Calculated properties

Formula; Symmetry; Functional; Remark; Result; observed
Ba3Mn4As2P4; Pmm2; DFT (r2SCAN); -; "largest atomic moment 3.75 μB; magnetisation 0.00 T; lead of parallel spins over the best other order -515 meV per magnetic atom"; -
La2MnFeO6; R-3; DFT (PBE); -; "largest atomic moment 3.27 μB; magnetisation 0.69 T; size of the spin polarisation at Fermi level 100 %; lead of parallel spins over the best other order 60 meV per magnetic atom"; -
UOs2Be2; I4/mmm; DFT (r2SCAN); -; "largest atomic moment 1.66 μB; magnetisation 0.25 T; size of the spin polarisation at Fermi level 45 %; lead of parallel spins over the best other order 17.1 meV per magnetic atom"; -
CuSbF8; Cmme; DFT (PBE); -; "largest atomic moment 0.87 μB; magnetisation 0.00 T; lead of parallel spins over the best other order -145 meV per magnetic atom"; -
LiFeScSe3; P6322; r²SCAN+rVV10; -; "largest atomic moment 3.42 μB; magnetisation 0.00 T; lead of parallel spins over the best other order -116 meV per magnetic atom"; -
U3Co2Ge7; Cmmm; DFT (r2SCAN); -; "largest atomic moment 2.40 μB; magnetisation 0.00 T; size of the spin polarisation at Fermi level 0.0 %; lead of parallel spins over the best other order -45 meV per magnetic atom"; -
monoclinic Np2Zr3Si4; P2_1/c, no. 14; DFT (r2SCAN); -; "largest atomic moment 3.63 μB; magnetisation 0.00 T; size of the spin polarisation at Fermi level 0.0 %; lead of parallel spins over the best other order -5 meV per magnetic atom"; -
perovskite KVF3; Pm-3m; DFT (r2SCAN); -; "largest atomic moment 2.24 μB; magnetisation 0.00 T; lead of parallel spins over the best other order -48 meV per magnetic atom"; -
rhombohedral CeLu2Sc2Al5; R-3m, no. 166; DFT (r2SCAN); -; "largest atomic moment 0.83 μB; magnetisation 0.00 T; size of the spin polarisation at Fermi level 0.0 %; lead of parallel spins over the best other order -5 meV per magnetic atom"; -
Co3P; I-4; DFT (r2SCAN); -; "largest atomic moment 1.81 μB; magnetisation 1.03 T; size of the spin polarisation at Fermi level 51 %; lead of parallel spins over the best other order 49 meV per magnetic atom"; -
monoclinic Y4Ag4O9; Cm, no. 8; DFT (r2SCAN); -; "largest atomic moment 0.62 μB; magnetisation 0.00 T; lead of parallel spins over the best other order -77 meV per magnetic atom"; -
orthorhombic CuVBr4; Cmcm, no. 63; r²SCAN+rVV10; the magnetic order is undecided; "largest atomic moment 1.95 μB; magnetisation 0.16 T; size of the spin polarisation at Fermi level 100 %; lead of parallel spins over the best other order 3 meV per magnetic atom"; -
orthorhombic Cu2(PO4)F; Fddd, no. 70; r²SCANh; -; "largest atomic moment 0.77 μB; magnetisation 0.00 T; lead of parallel spins over the best other order -5 meV per magnetic atom"; -
B2 FeCo; Pm-3m, no. 221; DFT (PBE); -; "largest atomic moment 2.81 μB; magnetisation 2.29 T; size of the spin polarisation at Fermi level 58 %; lead of parallel spins over the best other order 200 meV per magnetic atom"; ordered moment 3 μB (B2, for Fe, ordered alloy, approximate value, polarised neutron diffraction), saturation magnetisation 2.433 T (wairauite)
orthorhombic LaMnSi2; Cmcm, no. 63; DFT (PBEsol); the magnetic order is undecided; "largest atomic moment 1.76 μB; magnetisation 0.30 T; size of the spin polarisation at Fermi level 15 %; lead of parallel spins over the best other order 2 meV per magnetic atom"; ordered moment 2.07 μB (TbFeSi2 type, for Mn, neutron diffraction), net moment 0.45 μB/atom (extrapolated to infinite field, at 4.2 K, by magnetic measurements, on a polycrystal)
tetragonal Ti5VCo2; P4/mmm, no. 123; DFT (r2SCAN); -; "largest atomic moment 1.85 μB; magnetisation 0.50 T; size of the spin polarisation at Fermi level 49 %"; -